- Gd3ScO [Pm-3m]: PBEsol+SOC (remark: not the ground state) magnetic moment 4.29 μB/atom
- Cu2CrBr6 [R-3], on the lattice of Cu2MoBr6: DFT (LDA) density of states within about 0.2 eV of the Fermi level 1.105 states/eV per atom, spin polarisation near the Fermi level 60.60 %, largest spin moment on one atom 2.635 μB
- MgTa2O6 [P42/mnm], +1.6% uniaxial strain along [110]: optB88-vdW calculated band gap 2.92 eV [observed: unstrained MgTa2O6 (P42/mnm): band gap = 4.28 eV (absorption edge in optical transmission)]
- NiPd3Si8 [Pm-3m]: DFT-HSE06 volume 15.2 Å³/atom
- Ag2CdSnSe2Te2 [Fmm2]: DFT-HSE06 calculated band gap 0.44 eV
- In2AlAs2P [Cm]: PET-OMat-S (machine-learned potential) lowest optical phonon at the zone centre (negative if imaginary) 59.53 cm⁻¹, mean lattice thermal conductivity at 300 K 16.89 W/(m K), mean lattice thermal conductivity at 300 K with a single isotope of each element 16.91 W/(m K)
- Sc2GaN3 [P-3m1], biaxially strained by +1% in the (0001) plane: DFT-r2SCAN strain normal to the (0001) plane -0.440 %
- CaAgSCl [R-3m], same cell size and shape as CaAgSeCl: HSE06+D3 mean distance to the nearest neighbour 2.723 Å, mean distance from the S site to its 7 nearest neighbours 2.769 Å
- BaSr3Zn2 [P4mm], +2% uniaxial strain along [001]: DFT-PBEsol volume 37.0 Å³/atom
- ordered InI0.5Cl0.5 [C2/m]: DFT-r2SCAN (remark: doubtful: it relaxed to a cell whose proportions differ from the given one's by over 8%) shear modulus (Hill average) 6.13 GPa, Young's modulus (Hill average) 15.55 GPa, highest zone-centre vibration of the computed cell 233.8 cm⁻¹, Poisson's ratio (Hill average) 0.268, longitudinal speed of sound in a polycrystal 2.172 km/s, transverse speed of sound in a polycrystal 1.223 km/s
- Pb4SnSTe4 [R-3m], under biaxial strain of +2% in the (10-10) plane, other dimensions fixed: PET-OMAD-S (machine-learned potential) (remark: without LO-TO splitting) highest zone-center phonon 176 cm-1
- ordered In0.75Al0.25As [P3m1]: DFT-HSE06 volume 27.0 Å³/atom
- epsilon1-Cu3Ge [Pmmn]: PET-OMAD-S (machine-learned potential) (remark: without LO-TO splitting) highest zone-center phonon 230 cm-1
- Ga2Al4N5P [P3m1]: DFT-r2SCAN lowest optical phonon at the zone centre (negative if imaginary) 74.46 cm⁻¹
- Al3NPAs [Imm2], -2% biaxial strain in the (001) plane: revTPSS volume 16.9 Å³/atom
- CaHg [Cmcm], same cell size and shape as CaZn: DFT-r2SCAN (remark: without LO-TO splitting) highest zone-center phonon 203 cm-1